First-principles data

With r²SCAN, we obtain for Ca on the Sr site (CaSr) in P4Sr [P-1, no. 2] (1 in 6) a lattice parameter along the a axis of 5.321 Å, a b of 6.013 Å, a c-axis lattice parameter of 7.912 Å, an average nearest-neighbor distance at the 6-coordinate dopant site of 3.029 Å and a per-atom volume change ΔV/V0 of -1.486 %.
Calculations on the (0001) surface of LaLuO3 [R-3] (10.2 Å film) with HSE yield a computed band gap Eg of 2.77 eV. In experiments on LaLuO3 (Pnma), the optical gap is 5.6 eV (at an unstated temperature, on a single crystal).
Calculations on S substituting for Se in Sb2Se2Te [R-3m] (1 in 14) with rVV10 yield a computed E_gap (HOMO-LUMO) of 0.182 eV.
Calculations on the (101) surface of BaCaZn [P4/nmm] (11.1 Å film) with HSEsol (remark: doubtful) yield a D(E) averaged from about 0.2 eV below to about 0.2 eV above EF of 0.966 states/eV per atom.
With DFT-LDA, we obtain for a (001)-oriented HfNi2Te3 surface [C2/m, no. 12] (7.1 Å film) a D(E) averaged from about 0.2 eV below to about 0.2 eV above EF of 0.895 states/eV per atom.
Calculations on BaAgSi [P63/mmc] with r²SCAN yield a lattice parameter along the a axis of 4.432 Å, a c-axis lattice parameter of 9.897 Å, a mass per unit volume of 5.392 g/cm3, a mean distance to the closest neighbouring atom of 2.892 Å and a smallest interatomic separation of 2.559 Å.
With r²SCAN, we obtain for a (110)-oriented CuLaPdY surface [F-43m, no. 216] (10.0 Å film) a workfunction of 2.84 eV.
Calculations on a neutral Al antisite on the Au site (AlAu) (next to 2 Al and 10 Au) in AlAu5 [P-62m, no. 189] (36-atom cell, Au-rich) with PET-OMat-S (machine-learned potential) yield a ΔEf of 0.11 eV.
Calculations on GaIn2P2Sb [Imm2, no. 44] with mBEEF yield a me* of 0.06 m_e.
With optB88-vdW, we obtain for the (11-20) surface of Ba6IrPt [R-3] (7.6 Å film) a workfunction of 2.38 eV.
Calculations on CoNi2InSb [P-6m2] with optB88-vdW yield a computed band gap Eg of 0.00 eV.
With MACE-MPA-0 (machine-learned potential), we obtain for a neutral Pt monovacancy (VPt) (site 2 of 4) in BiIn2Pt9 [P4/mmm, no. 123] (24-atom cell, from the pure elements) a ΔEf of 0.84 eV.
With HLE16, we obtain for a neutral native Mn interstitial (Mn_{i}) in MnO6RaTe [P312, no. 149] (27-atom cell) a total spin moment per cell of 16 Bohr magnetons and a highest spin moment of any atom of 4.575 Bohr magnetons.
Calculations on Cd4MgSe2Te3 [Cm, no. 8] with HSE yield an E_form of -0.76 eV/atom.
Calculations on Sr substituting for Ca (site 2 of 3) in Ca5AuZn4 [P4/mmm] (20% Sr) with HLE17 yield a D(E) averaged from about 0.4 eV below to about 0.4 eV above EF of 0.742 states/eV per atom.
With GGA-PBEsol, we obtain for a (010) film of Y3Si (about 14 Å thick) a lattice parameter along the a axis of 6.171 Å, a b of 7.656 Å, a mean distance to the closest neighbouring atom of 2.892 Å and a vertical height h between the lowest and highest atoms of 12.31 Å.
Calculations on Bi on the Mn site (BiMn) in manganese aluminum (MnAl) [Pm-3m, no. 221] (1 in 16) with GGA-PBEsol yield a D(E) averaged from about 0.4 eV below to about 0.4 eV above EF of 0.952 states/eV per atom, a spin polarisation of the electronic states near the Fermi level of -60.68 % and a highest spin moment of any atom of 2.672 Bohr magnetons.
Calculations on Co4Cu2Ni [R-3m, no. 166] with mTASK yield a magnetization M of 1.15 μB/atom.
With HSE, we obtain for Zn on the Cd site (ZnCd) in CdHg2MgTe4 [P-42m, no. 111] (1 in 4) a computed largest eigenvalue gap in the neighborhood of the Fermi level of 1.136 eV and a computed E_gap (HOMO-LUMO) of 1.136 eV.
With GGA-PBEsol, we obtain for a (100)-oriented Al4Ca surface [I4/mmm, no. 139] (4.3 Å film) a γ_surf of 0.97 J m-2.
With r²SCAN, we obtain for Ba4CaO6Sr [C2/m, no. 12] (remark: doubtful) a reciprocal of the direction-averaged inverse hole effective mass of 0.965 m_e.
With GGA-PBEsol, we obtain for a (100) film of BaAuSn (about 10 Å thick (on the ordered crystal's own axes), with Ge for the outermost Sn) a mean distance to the closest neighbouring atom of 2.840 Å, a vertical height h between the lowest and highest atoms of 7.445 Å and a nearest-neighbor distance between a substituted site and the rest of the film of 2.555 Å.
Calculations on t-zirconia with DSH yield a computed largest eigenvalue gap in the neighborhood of the Fermi level of 6.553 eV and a computed E_gap (HOMO-LUMO) of 6.553 eV. In experiments on it, the band gap is 5.8 eV (tetragonal).
With HSE, we obtain for O4Rb4Rh [C2/m, no. 12] an onset energy of strong light absorption (abs. coeff. 10/μm) of 2.757 eV, a reflectivity at 589 nm of 12.24 %, a real part of the complex refractive index at 589 nm of 2.076, an extinction coefficient κ (λ = 589 nm) of 0.000, a real part of the complex refractive index at 193 nm of 2.021 and an extinction coefficient κ (λ = 193 nm) of 0.308.